First-principles data

Within DFT-HSE06, Al1 As2 Ga5 P4 in P3m1 (-2% uniaxial strain along [11-20]) (remark: without LO-TO splitting) is found to have a highest zone-center phonon of 482 cm⁻¹.
Within DFT-PBEsol, Zr2RuAl3 in R-3m (remark: without LO-TO splitting) is found to have a highest zone-center phonon of 465 cm⁻¹.
Within DFT-r2SCAN, ordered Ga0.5Al0.5As in P2/m (remark: without LO-TO splitting) is found to have a highest zone-center phonon of 405 cm⁻¹.
antifluorite Mg2Si (+3% biaxial strain in the (110) plane, other dimensions held) was studied in DFT-HSE06 (remark: without LO-TO splitting), where its highest zone-center phonon equals 268 cm⁻¹. In experiments on unstrained Mg2Si (Fm-3m), the highest zone-centre phonon is 267 cm⁻¹ (at 300 K).
Ag1 Bi1 Rb2 in Cmcm was studied in DFT-r2SCAN (remark: without LO-TO splitting), where its highest zone-center phonon equals 164 cm⁻¹.
Within rVV10, Br1 H2 La1 in R-3m (at 4.5 GPa) (remark: without LO-TO splitting) is found to have a highest zone-center phonon of 1164 cm⁻¹.
Ag2CdSiSSe3 in Cm (-1% biaxial strain in the (001) plane) was studied in DFT-PBEsol (remark: without LO-TO splitting), where its highest zone-center phonon equals 466 cm⁻¹.
Ag2 Al1 Si1 Zn4 in P-6m2 was studied in DFT-PBEsol (remark: without LO-TO splitting), where its highest zone-center phonon equals 297 cm⁻¹.
Within optB86b-vdW, K2CaHfS4 in P2/m (remark: without LO-TO splitting) is found to have a highest zone-center phonon of 311 cm⁻¹.
In5 N4 P1 in R3m (-2.25% uniaxial strain along [0001], other dimensions held) was studied in PET-OMat-S (machine-learned potential) (remark: without LO-TO splitting), where its highest zone-center phonon equals 551 cm⁻¹.
In1 Nb1 Pb1 in Cmcm (on the lattice of NbInSn) was studied in DFT-PBEsol (remark: without LO-TO splitting), where its highest zone-center phonon equals 210 cm⁻¹.
Within PET-OMat-S (machine-learned potential), Y2C electride in R-3m (remark: without LO-TO splitting) is found to have a highest zone-center phonon of 376 cm⁻¹.
Within DFT-PBEsol, Cu3 Pt2 in R-3m (+2.4% biaxial strain in the (0001) plane, other dimensions held) (remark: without LO-TO splitting) is found to have a highest zone-center phonon of 234 cm⁻¹.
Ag1 Co2 Ru1 in P3m1 was studied in DFT-PBEsol (remark: without LO-TO splitting), where its highest zone-center phonon equals 313 cm⁻¹.
Ga3 Rh1 in Pm-3m was studied in PET-OMat-S (machine-learned potential) (remark: without LO-TO splitting), where its highest zone-center phonon equals 183 cm⁻¹.
Ag4NiAu in P4/mmm (on the lattice of Rh4NiAu) was studied in MACE-MPA-0 (machine-learned potential) (remark: without LO-TO splitting), where its highest zone-center phonon equals 263 cm⁻¹.
LaCo4Al3 in R-3m (on the lattice of LaPt4Al3) was studied in DFT-r2SCAN (remark: without LO-TO splitting), where its highest zone-center phonon equals 380 cm⁻¹.
InGaSc2N4 in R3m (on the lattice of InGaAl2N4) was studied in DFT-PBEsol (remark: without LO-TO splitting), where its highest zone-center phonon equals 811 cm⁻¹.
Within EAM (force field), Al1 Pd6 Ta1 in P4/mmm (remark: without LO-TO splitting) is found to have a highest zone-center phonon of 264 cm⁻¹.
Within r2SCAN+D3(BJ), At1 O2 Sb1 in Cmcm (-2% biaxial strain in the (001) plane) (remark: without LO-TO splitting) is found to have a highest zone-center phonon of 786 cm⁻¹.
Al1 Ta1 Ti1 W1 in P4mm was studied in DFT-PBEsol (remark: without LO-TO splitting), where its highest zone-center phonon equals 311 cm⁻¹.
Within DFT-r2SCAN, Ir5 Re1 in Cmmm (+3% biaxial strain in the (001) plane, other dimensions held) (remark: without LO-TO splitting) is found to have a highest zone-center phonon of 181 cm⁻¹.
As1 Au1 Sr2 in Fm-3m was studied in WC (remark: without LO-TO splitting), where its highest zone-center phonon equals 133 cm⁻¹.
Within DFT-r2SCAN, Al4 N3 P1 in P-43m (+2.25% biaxial strain in the (001) plane) (remark: without LO-TO splitting) is found to have a highest zone-center phonon of 592 cm⁻¹.